{"formula": "Bi2Sb2SeTe5", "sg": "Cm", "case": "neutral vacant Bi site (site 2 of 2), cell size N_atoms = 30", "xc": "PBE+D3(BJ)", "remark": "doubtful: the moment doesn't fit the electron count, so bands are partly filled on this k-mesh", "computed widest gap near the Fermi level [eV]": 0.306, "computed gap between filled and empty levels [eV]": 0.000}
{"formula": "alpha-cristobalite germanium(IV) oxide", "sg": "P41212", "xc": "r2SCAN meta-GGA", "computed widest gap near the Fermi level [eV]": 4.087, "computed gap between filled and empty levels [eV]": 4.087, "expt.": "GeO2 (rutile, P42/mnm): band gap 4.68 eV (10 K, optical absorption)"}
{"formula": "AlGaLi2O4", "sg": "C2/m", "xc": "DFT (PBE)", "computed widest gap near the Fermi level [eV]": 4.817, "computed gap between filled and empty levels [eV]": 4.817}
{"formula": "w-boron nitride", "sg": "P63mc", "case": "C atom occupying a N lattice site, C doping level: 4.17%", "xc": "DFT (PBEsol)", "computed widest gap near the Fermi level [eV]": 4.571, "computed gap between filled and empty levels [eV]": 0.000, "expt.": "undoped BN (hexagonal (α-BN), P63/mmc): band gap 6.0 eV (approximate)"}
{"formula": "InO3Sc", "sg": "R32", "xc": "DFT (PBEsol)", "computed widest gap near the Fermi level [eV]": 2.838, "computed gap between filled and empty levels [eV]": 2.838}
{"formula": "β-anhydrous magnesium chloride", "sg": "P-3m1", "xc": "DFT-LDA", "computed widest gap near the Fermi level [eV]": 5.166, "computed gap between filled and empty levels [eV]": 5.166, "expt.": "MgCl2 (R-3m): band gap 9.2 eV"}
{"formula": "GeC (germanium carbide)", "case": "neutral C on the Ge site in a sheet, cell size N_atoms = 32", "xc": "HSE06+D3(BJ)", "computed widest gap near the Fermi level [eV]": 2.279, "computed gap between filled and empty levels [eV]": 2.279}
{"formula": "minrecordite C2CaO6Zn", "case": "Al atom occupying a C lattice site, 1 of 8 replaced", "xc": "r2SCAN+D3(BJ)", "computed widest gap near the Fermi level [eV]": 4.349, "computed gap between filled and empty levels [eV]": 0.000}
{"formula": "F2HfS", "sg": "P4/mmm", "xc": "r2SCAN meta-GGA", "computed widest gap near the Fermi level [eV]": 1.921, "computed gap between filled and empty levels [eV]": 1.921}
{"formula": "Ba2CaWO6 (barium calcium tungsten oxide)", "sg": "I4/m", "case": "neutral Ba on the Ca site, cell size N_atoms = 40", "xc": "DFT (PBEsol)", "computed widest gap near the Fermi level [eV]": 2.815, "computed gap between filled and empty levels [eV]": 2.815, "expt.": "undoped Ba2CaWO6 (I4/m): optical gap 3.6 eV (at room temperature, from the onset of optical absorption)"}
{"formula": "GeMg2O6Si", "sg": "R3", "case": "neutral Ge on the Mg site (site 1 of 2), cell size N_atoms = 40", "xc": "HSE06@PBE", "computed widest gap near the Fermi level [eV]": 3.747, "computed gap between filled and empty levels [eV]": 3.747}
{"formula": "InGa3Se3S", "sg": "P3m1", "case": "Al substituting for Ga (site 1 of 3), 1 in 12", "xc": "r2SCAN+D3(BJ)", "computed widest gap near the Fermi level [eV]": 1.165, "computed gap between filled and empty levels [eV]": 1.165}
{"formula": "AlGaO3", "sg": "R32", "xc": "DFT (PBE)", "computed widest gap near the Fermi level [eV]": 4.027, "computed gap between filled and empty levels [eV]": 4.027, "expt.": "AlGaO3 (alloy, R-3c): band gap 6.45 eV (film, XPS energy-loss onset)"}
{"formula": "GaIn3N4", "sg": "P-43m", "case": "Pb atom occupying an In lattice site, 1 of 12 replaced", "xc": "AM05", "computed widest gap near the Fermi level [eV]": 0.403, "computed gap between filled and empty levels [eV]": 0.000}
{"formula": "H2LiN", "sg": "P42/ncm", "xc": "HSEsol", "computed widest gap near the Fermi level [eV]": 4.857, "computed gap between filled and empty levels [eV]": 4.857}
{"formula": "HfGeO4", "sg": "Cmmm", "xc": "HSE06@PBE", "computed widest gap near the Fermi level [eV]": 3.224, "computed gap between filled and empty levels [eV]": 3.224}
{"formula": "Ga2AlAs2P", "sg": "I-4m2", "case": "neutral Ga vacancy, 30-atom cell", "xc": "DFT (PBEsol)", "computed widest gap near the Fermi level [eV]": 0.976, "computed gap between filled and empty levels [eV]": 0.000}
{"formula": "zinc-blende scandium(III) nitride", "xc": "DFT (PBE)", "computed widest gap near the Fermi level [eV]": 2.415, "computed gap between filled and empty levels [eV]": 2.415, "expt.": "ScN (rock salt, Fm-3m): band gap 1.2 eV (ARPES)"}
{"formula": "In5Ga3N8", "sg": "P-4", "xc": "DFT-LDA", "computed widest gap near the Fermi level [eV]": 0.219, "computed gap between filled and empty levels [eV]": 0.219}
{"formula": "Zr3S4Se2", "case": "neutral Zr vacancy (site 2 of 2) in a sheet, 27-atom cell", "xc": "HSE06 hybrid DFT", "computed widest gap near the Fermi level [eV]": 0.855, "computed gap between filled and empty levels [eV]": 0.000, "largest spin moment on one atom [μB]": 0.498}
{"formula": "MoO6W", "sg": "Amm2", "xc": "DFT (PBE)", "computed widest gap near the Fermi level [eV]": 1.414, "computed gap between filled and empty levels [eV]": 1.414}
{"formula": "InN", "sg": "F-43m", "case": "neutral In interstitial, 32-atom cell", "xc": "PBE+D3(BJ)", "computed widest gap near the Fermi level [eV]": 0.238, "computed gap between filled and empty levels [eV]": 0.000, "expt.": "undoped InN (zincblende, F-43m): band gap 0.61 eV (direct)"}
{"formula": "O8SiSnZn4", "sg": "F-43m", "case": "N atom occupying an O lattice site (1-fold site), 1 of 32 replaced", "xc": "r2SCAN+rVV10", "computed widest gap near the Fermi level [eV]": 1.333, "computed gap between filled and empty levels [eV]": 0.000}
{"formula": "ClFPb", "sg": "P63/mmc", "case": "O atom occupying a F lattice site, O doping level: 25%", "xc": "PBEsol0", "remark": "doubtful: the moment doesn't fit the electron count, so bands are partly filled on this k-mesh", "computed widest gap near the Fermi level [eV]": 1.837, "computed gap between filled and empty levels [eV]": 0.000, "net spin moment of the cell [μB]": 0.890, "largest spin moment on one atom [μB]": 0.662, "expt.": "undoped ClFPb (P4/nmm): band gap 5.2 eV (single crystal, reflection spectroscopy)"}